First-principles data

When Be1 Cd1 Te4 Zn2 [Cm] is calculated with HSE06 hybrid DFT, the ρ is 5.515 g cm⁻³, the average distance from each atom to its closest neighbor is 2.576 Å, the cell parameter a is 14.39 Å, the b is 4.313 Å, the unit-cell parameter c is 7.509 Å and the cell angle beta (conventional cell) is 99.74 degrees.

We ran rVV10 on As1 P1 Se8 Y2 [C2] and found that its ρ is 4.689 g cm⁻³, its average distance from each atom to its closest neighbor is 2.450 Å, its cell parameter a is 9.654 Å, its b is 7.205 Å, its unit-cell parameter c is 9.391 Å and its cell angle beta (conventional cell) is 96.91 degrees.

We ran r2SCAN meta-GGA on VZn3 [Pm-3m] and found that its ρ is 7.597 g cm⁻³, its average distance from each atom to its closest neighbor is 2.673 Å, its cell parameter a is 3.780 Å and its ⟨d⟩ from the Zn site to its 12 NNs is 2.673 Å. In the lab, it shows a = 3.848 Å (diffraction).

We ran r2SCAN meta-GGA on Ge2 Hf1 Mo1 Nb2 [I4mm] and found that its ρ is 9.654 g cm⁻³, its average distance from each atom to its closest neighbor is 2.669 Å, its cell parameter a is 3.806 Å, its unit-cell parameter c is 14.38 Å and its ⟨d⟩ from the Mo site to its 5 NNs is 2.725 Å.

When Al1 Cu2 Nb1 [P6₃/mmc] is calculated with r2SCAN meta-GGA, the ρ is 7.225 g cm⁻³, the average distance from each atom to its closest neighbor is 2.518 Å, the cell parameter a is 4.088 Å, the unit-cell parameter c is 7.843 Å and the ⟨d⟩ from the Nb site to its 8 NNs is 2.670 Å.

We ran HSE06 hybrid DFT on I3 Na1 V1 [P6₃/mmc] (remark: not the ground state) and found that its ρ is 3.980 g cm⁻³, its average distance from each atom to its closest neighbor is 3.073 Å, its cell parameter a is 7.940 Å, its unit-cell parameter c is 6.950 Å and its ⟨d⟩ from the Na site to its 12 NNs is 4.076 Å.

When Ni1 Rh1 Ta1 [P6₃/mmc] is calculated with r2SCAN meta-GGA, the ρ is 13.73 g cm⁻³, the average distance from each atom to its closest neighbor is 2.519 Å, the cell parameter a is 4.247 Å, the unit-cell parameter c is 5.304 Å and the ⟨d⟩ from the Rh site to its 14 NNs is 2.768 Å.

When Ag1 Hf1 Zn1 [P6̄m2] is calculated with DFT (PBEsol), the ρ is 11.47 g cm⁻³, the average distance from each atom to its closest neighbor is 2.699 Å, the cell parameter a is 4.526 Å, the unit-cell parameter c is 2.871 Å and the ⟨d⟩ from the Ag site to its 3 NNs is 2.613 Å.

We ran r2SCAN meta-GGA on FeCo5Te6 [R-3] and found that its ρ is 8.975 g cm⁻³, its average distance from each atom to its closest neighbor is 2.591 Å, its cell parameter a is 6.694 Å, its unit-cell parameter c is 15.96 Å, its avg. distance from Co to its 8 NNs is 2.614 Å and its avg. distance from Fe to its 8 NNs is 2.612 Å.

We ran r2SCAN meta-GGA on Al1 Lu1 Si1 [I4₁md] and found that its ρ is 6.637 g cm⁻³, its average distance from each atom to its closest neighbor is 2.583 Å, its cell parameter a is 3.993 Å, its unit-cell parameter c is 14.44 Å and its ⟨d⟩ from the Lu site to its 12 NNs is 3.089 Å.

When PdMg5 [P-62m] is calculated with r2SCAN meta-GGA, the ρ is 3.246 g cm⁻³, the average distance from each atom to its closest neighbor is 2.931 Å, the cell parameter a is 5.290 Å, the unit-cell parameter c is 4.811 Å and the ⟨d⟩ from the Mg site to its 12 NNs is 3.026 Å.

We ran r2SCAN meta-GGA on B1 Hf1 [Cmcm] and found that its ρ is 12.18 g cm⁻³, its average distance from each atom to its closest neighbor is 2.209 Å, its cell parameter a is 3.507 Å, its b is 9.136 Å, its unit-cell parameter c is 3.222 Å and its ⟨d⟩ from the Hf site to its 7 NNs is 2.548 Å. In experiments on B1 Hf1 (phase not stated), the density is 12.8 g/cm³ (specific gravity).

We ran DFT (PBEsol) on Pd1 S2 Sn1 [R3̄m] and found that its ρ is 6.605 g cm⁻³, its average distance from each atom to its closest neighbor is 2.583 Å, its cell parameter a is 3.777 Å, its unit-cell parameter c is 17.66 Å and its ⟨d⟩ from the S site to its 6 NNs is 2.635 Å.

When Hf2 O7 Pb3 [I4/mmm] is calculated with HSE06 hybrid DFT, the ρ is 10.12 g cm⁻³, the average distance from each atom to its closest neighbor is 2.187 Å, the cell parameter a is 4.129 Å, the unit-cell parameter c is 20.98 Å and the mean first-shell distance ⟨R⟩ for the Pb site is 2.855 Å.

When B1 Ga3 N1 Sb3 [Amm2] is calculated with DFT (PBEsol), the ρ is 5.950 g cm⁻³, the average distance from each atom to its closest neighbor is 2.130 Å, the cell parameter a is 3.772 Å, the b is 7.856 Å, the unit-cell parameter c is 11.29 Å and the mean first-shell distance ⟨R⟩ for the Sb site is 2.253 Å.

We ran r2SCAN meta-GGA on Al1 Ga1 Po1 S4 [I4̄] and found that its ρ is 4.146 g cm⁻³, its average distance from each atom to its closest neighbor is 2.349 Å, its cell parameter a is 7.547 Å, its unit-cell parameter c is 6.103 Å, its avg. distance from Al to its 4 NNs is 2.276 Å and its avg. distance from Ga to its 4 NNs is 2.294 Å.

We ran r2SCAN meta-GGA on Mo2 Pd1 Si3 [Amm2] and found that its ρ is 7.557 g cm⁻³, its average distance from each atom to its closest neighbor is 2.551 Å, its cell parameter a is 4.496 Å, its b is 4.503 Å, its unit-cell parameter c is 8.306 Å and its ⟨d⟩ from the Pd site to its 10 NNs is 2.684 Å.

We ran r2SCAN meta-GGA on Al1 Ga4 Sb5 [I4̄] and found that its ρ is 5.244 g cm⁻³, its average distance from each atom to its closest neighbor is 2.658 Å, its cell parameter a is 9.712 Å, its unit-cell parameter c is 6.142 Å and its ⟨d⟩ from the Sb site to its 4 NNs is 2.660 Å.

When Ag1 Al5 Se8 [F4̄3m] is calculated with HSE06 hybrid DFT, the ρ is 4.751 g cm⁻³, the average distance from each atom to its closest neighbor is 2.482 Å, the cell parameter a is 10.69 Å and the avg. distance from Al to its 4 NNs is 2.516 Å.

When La1 P1 Rh2 Si2 [I4/mmm] is calculated with r2SCAN meta-GGA, the ρ is 6.232 g cm⁻³, the average distance from each atom to its closest neighbor is 2.401 Å, the cell parameter a is 4.135 Å, the unit-cell parameter c is 13.46 Å and the ⟨d⟩ from the P site to its 2 NNs is 2.268 Å.

We ran r2SCAN meta-GGA on Al1 Au1 S2 [I4̄2d] and found that its ρ is 5.760 g cm⁻³, its average distance from each atom to its closest neighbor is 2.325 Å, its cell parameter a is 5.614 Å, its unit-cell parameter c is 10.54 Å and its ⟨d⟩ from the Au site to its 4 NNs is 2.517 Å.

We ran r2SCAN+rVV10 on Br1 Cl1 O2 Pb2 Zn1 [Cm] and found that its ρ is 7.242 g cm⁻³, its average distance from each atom to its closest neighbor is 2.266 Å, its cell parameter a is 11.53 Å, its b is 3.827 Å, its unit-cell parameter c is 7.674 Å and its cell angle beta (conventional cell) is 121.9 degrees.

When half-Heusler TiNiGe [F-43m] is calculated with DFT (PBEsol), the ρ is 6.807 g cm⁻³, the average distance from each atom to its closest neighbor is 2.421 Å, the cell parameter a is 5.592 Å and the ⟨d⟩ from the Ge site to its 4 NNs is 2.421 Å. Measurements on TiNiGe (NiTiSi type, Pnma) find a density of 7.11 g/cm³ (293 K, X-ray density, X-ray diffraction).

When Au2 Cl6 Sn1 Sr1 [R3̄] is calculated with r2SCAN meta-GGA, the ρ is 4.640 g cm⁻³, the average distance from each atom to its closest neighbor is 2.546 Å and the avg. distance from Au to its 6 NNs is 3.238 Å.